First-principles data

Pd₂NiSi₆ (palladium nickel silicide) (space group I4/mmm, no. 139) | PET-OMat-S (machine-learned potential) (remark: without LO-TO splitting) | highest-frequency Γ mode without LO–TO splitting: 347 1/cm
ScNbH2 (space group Pmmm), +2.4% uniaxial strain along [100], other dimensions held | PBE (remark: without LO-TO splitting) | highest-frequency Γ mode without LO–TO splitting: 1371 1/cm
intermetallic FeCoPt₂ (space group F4̄3m, no. 216) | PET-OMat-S (machine-learned potential) (remark: without LO-TO splitting) | highest-frequency Γ mode without LO–TO splitting: 176 1/cm
SiGe (space group P3m1), +2% biaxial strain in the (0001) plane | PBEsol (remark: without LO-TO splitting) | highest-frequency Γ mode without LO–TO splitting: 468 1/cm; vs observed: Si0.5Ge0.5 (diamond-type random alloy, Fd-3m): highest zone-centre phonon = 490 cm⁻¹ (film, 300 K, Raman scattering)